{"formula": "monoclinic NaSbS2", "sg": "C2/c", "experimental value": "NaSbS2 (alloy, Fm-3m): smallest direct gap 2.0 eV (film, optical absorption)", "xc": "PBEsol", "computed smallest direct gap [eV]": 0.552}
{"formula": "monoclinic BaSrPtO3", "sg": "C2/m", "case": "(100) face, 12.9 Å film", "xc": "PBEsol", "computed smallest direct gap [eV]": 0.727}
{"formula": "LiC2HO2", "sg": "P-1", "xc": "r2SCAN+rVV10", "computed smallest direct gap [eV]": 3.640}
{"formula": "monoclinic Na2ZnPH", "sg": "P21/m", "case": "(100) face, 12.0 Å film", "xc": "PBEsol", "computed smallest direct gap [eV]": 1.033}